Computed values

- Cu6InO8 (Fm-3m): r2SCAN bulk modulus K 150 GPa
- Sr2CoWO6 (P21/c): r2SCAN+U bulk modulus K 149 GPa
- pyrite-type OsS2 (Pa-3): r2SCAN bulk modulus K 208 GPa
- Li4Sn3O8 (R-3m): r2SCAN bulk modulus K 94 GPa
- Li3V2Sb4 (P63/mmc): PBEsol bulk modulus K 75 GPa
- CoMnN2 (R3m): r2SCAN bulk modulus K 142 GPa
- Cu2HgGeSe2S2 (C2): r2SCAN bulk modulus K 69 GPa
- Sn2O3 (R-3): r2SCAN+rVV10 bulk modulus K 40 GPa
- Na2S4O6·2H2O (C2): r2SCAN+rVV10 bulk modulus K 25 GPa
- C6H4BO2Br (C2/c): r2SCAN+rVV10 bulk modulus K 11 GPa
- cubic antiperovskite Mg3AsN: r2SCAN bulk modulus K 95 GPa
- D019 Fe3Ge: r2SCAN bulk modulus K 141 GPa
- Pd6Au5Ge (Immm): r2SCAN bulk modulus K 161 GPa
- Ag2GaBS4 (I-4): r2SCAN bulk modulus K 81 GPa
- HgZn3Te4 (Pmn21): r2SCAN bulk modulus K 47 GPa
- Ti3NbAl2 (P-3m1): r2SCAN bulk modulus K 130 GPa
- CoNi (R-3m): r2SCAN bulk modulus K 224 GPa
- Ba2Ru2O7 (Ima2): r2SCAN bulk modulus K 139 GPa
- monoclinic GaTe (C2/m): r2SCAN+rVV10 bulk modulus K 24 GPa [measured: bulk modulus = 30 GPa (lattice constants under pressure)]
- Li3Pd4Bi (I4/mmm): r2SCAN bulk modulus K 89 GPa
- La2Co2Ag (P4/mbm): r2SCAN bulk modulus K 49 GPa
- Na2Cu5Si4O14 (P-1): r2SCAN+U+rVV10 bulk modulus K 82 GPa
- YMn8Ga4 (I-4m2): r2SCAN bulk modulus K 55 GPa
- SrRhGe2 (Cmcm): r2SCAN bulk modulus K 85 GPa